rock-salt EuTe (space group Fm-3m) by HSE06+D3 -> lattice parameter a 6.476 Å; vs experimental value: a = 6.59 Å (normal pressure)
α-anhydrous borax by PET-MAD (a learned potential that was trained on r2SCAN), at its own relaxed structure and not DFT's -> ΔHf -2.54 eV atom⁻¹; vs experimental value: formation enthalpy = -777.7 kcal/mol (298 K, crystalline)
Sr2Si5N8 (space group Pmn21) by r2SCAN meta-GGA -> cohesive energy E_coh 5.74 eV atom⁻¹
titanium silicocarbide MAX phase by DFT (PBE) -> bulk modulus B0 184 GPa; vs experimental value: bulk modulus = 185.6 GPa (polycrystal, 298 K, resonant ultrasound spectroscopy)
YbKSiS4 (space group P21) by HSEsol -> ΔHf -1.47 eV atom⁻¹
Er (erbium metal) (space group P63/mmc) by revPBE -> bulk modulus B0 42 GPa; vs experimental value: bulk modulus = 44.4 GPa (hexagonal)
rock-salt europium(II) sulfide by r2SCAN+rVV10 (remark: the same as its TO mode, since it is a metal in this method) -> longitudinal optical phonon frequency at the Γ point 206 1/cm; vs experimental value: zone-centre LO phonon = 278 cm⁻¹ (cubic, 2 K, IR measurement)
Ba2GdNbO6 (barium gadolinium niobate) (space group I4/m) by HSE06 hybrid DFT -> lattice parameter a 5.979 Å, unit-cell parameter c 8.542 Å; vs experimental value: a = 5.999, c = 8.52 Å (diffraction)
perovskite lanthanum rhodate by r2SCAN meta-GGA -> lattice parameter a 5.749 Å, unit-cell parameter b 7.902 Å, unit-cell parameter c 5.517 Å; vs experimental value: a = 3.94 Å (perovskite, only a listed, on the paper's own axes)
Be (beryllium) (space group P63/mmc) by HSE06 hybrid DFT -> atomic volume 7.9 Å3/atom; vs experimental value: volume = 8.11 Å³/atom (diffraction)
In2Ag2GeSe6 (space group Cc) by r2SCAN meta-GGA -> ΔHf -0.47 eV atom⁻¹
intermetallic Pd3Pb (space group Pm-3m) by SCAN -> atomic volume 16.7 Å3/atom; vs experimental value: volume = 16.16 Å³/atom (diffraction)
DyVO4 (space group I41/amd) by SCAN -> bulk modulus B0 149 GPa; vs experimental value: bulk modulus = 118 GPa (powder, high-pressure X-ray diffraction in boron nitride)
rock-salt titanium monocarbide (space group Fm-3m) by DFT (PBEsol) -> elastic stiffness constant C33 559 GPa, elastic stiffness constant C44 174 GPa, elastic stiffness constant C66 174 GPa; vs experimental value: C44 = 178 GPa (halite, single crystal)
C15 YFe2 (space group Fd-3m) by DFT (PBEsol) -> total magnetic moment per atom 0.95 μ_B/atom; vs experimental value: saturation moment per atom = 0.97 μB
TiOCl (titanium(III) oxychloride) (space group Pmmn) by vdW-DF-cx -> isotropic shear modulus 27.9 GPa, polycrystalline elastic modulus E 65.1 GPa, orientation-averaged Poisson's ratio 0.168, elastic stiffness constant C11 145 GPa, elastic stiffness constant C12 -1.5 GPa, elastic stiffness constant C13 9.8 GPa